Calculated properties

[HISS] MgGeO₃ (P2₁/m), (001) biaxial strain, ε = +2.4%: calculated direct band gap = 6.195 eV [measured: unstrained MgGeO3 (Pbca): optical gap = 5.68 eV (polycrystal, 295 K, diffuse reflectance)]
[rVV10] SrPbMg₂O₂S₂ (P3m1): calculated direct band gap = 2.827 eV
[hybrid DFT (HSE06)] Cd₂ZnSeTe₂ (I4̄m2), lattice fixed to that of Hg₂ZnSeTe₂: calculated direct band gap = 1.468 eV
[hybrid DFT (HSE06)] Rb₂AuCuSe₂ (C2/m), lattice fixed to that of Rb₂AuCuTe₂: calculated direct band gap = 2.271 eV
[N12-SX] MgAg₂SiSe₄ (I4̄2m), uniaxial strain ∥ [001]: +3%: calculated direct band gap = 1.893 eV, strain-induced change in total energy = 2.402 meV per atom, uniaxial stress (tension positive) = 1.076 GPa
[hybrid DFT (HSE06)] ZnCdS₂ (I4̄2d): calculated direct band gap = 2.620 eV
[hybrid DFT (HSE06)] beta-Bi₂Ti₄O₁₁, (001) biaxial strain, ε = +2%: calculated direct band gap = 3.938 eV, strain-induced change in total energy = 8.297 meV per atom, average in-plane stress (tensile positive) = 5.378 GPa
[hybrid DFT (HSE06)] InGa₂Al₃P₆ (P3m1): calculated direct band gap = 2.009 eV, mh* (harmonic average over directions) = 0.387 m₀
[r2SCAN0] Nb3VO10 (Pm): calculated direct band gap = 4.175 eV
[MS1] LiHSe (Cc), uniaxial strain ∥ [001]: +1.6% (remark: doubtful: the cells may differ in a second way, such as a distortion that only some of them made, so their differences needn't come from the stated change): calculated direct band gap = 3.465 eV
[DD-RSH-CAM] Cs₄AuHCl₂ (P2/m), +1.5% [010] uniaxial strain, lateral dimensions fixed: calculated direct band gap = 4.948 eV
[DFT (r2SCAN)] Cs₃CdH₅ (I4/mcm): calculated direct band gap = 3.062 eV
[M06-SX] InAlO₂ (Pna2₁): calculated direct band gap = 2.833 eV
[hybrid DFT (HSE06)] Al₂Se₂Te (I4₁md), uniaxial strain ∥ [100]: -4.5%: calculated direct band gap = 3.167 eV
[hybrid DFT (HSE06)] Cd₂BeS₂Te (P3m1): calculated direct band gap = 0.814 eV
[DFT-PBEsol] LaMoN₃ (Pmc2₁) (remark: doubtful: it relaxed to a cell whose proportions differ from the given one's by over 8%): calculated direct band gap = 0.995 eV
[HSE03] Cd₄ZnSe₂Te₃ (R3m), lattice fixed to that of Hg₄ZnSe₂Te₃: calculated direct band gap = 0.775 eV
[hybrid DFT (HSE06)] InAlO₃ (P6₃/mmc), under 3 GPa pressure: calculated direct band gap = 4.552 eV
[DD-r2SCANH+SOC] GaAlB₃N₅ (R3m), under 10 GPa pressure: calculated direct band gap = 5.624 eV
[HSE06+D3(BJ)] ZrSHCl (R3m), -1.2% uniaxial strain along [1-100]: calculated direct band gap = 3.114 eV, strain-induced change in total energy = 1.352 meV per atom, uniaxial stress (tension positive) = -2.259 GPa
[rev-vdW-DF2] AgTaCl₆ (R3̄): calculated direct band gap = 1.871 eV
[hybrid DFT (HSE06)] Au₂GaAlSe₄ (I4̄2m): calculated direct band gap = 0.391 eV, mh* (harmonic average over directions) = 0.135 m₀
[DFT (LDA)] PtTeI2 (P21/m): calculated direct band gap = 0.801 eV
[DFT (r2SCAN)] In5P2As3 (Cm), at 6 GPa: calculated direct band gap = 0.877 eV [measured: In5P2As3 (alloy, F-43m): band gap = 0.79 eV (film, 77 K, photoluminescence)]